BiHgBaNa [F-43m], ε_biax = +1.5% in the (111) plane by DFT (PBEsol) -> mean atomic volume 32.9 A^3/atom
CsCl-type GaCo, 20 GPa by DFT (LDA) -> mean atomic volume 10.4 A^3/atom; vs observed: GaCo (Pm-3m) at ambient pressure: volume = 11.98 Å³/atom (diffraction)
KC2N2I [C2/m] by mBEEF -> mean atomic volume 25.9 A^3/atom
AlGa4In3As8 [Pm], ε_biax = +1% in the (010) plane by DFT (LDA) -> mean atomic volume 24.5 A^3/atom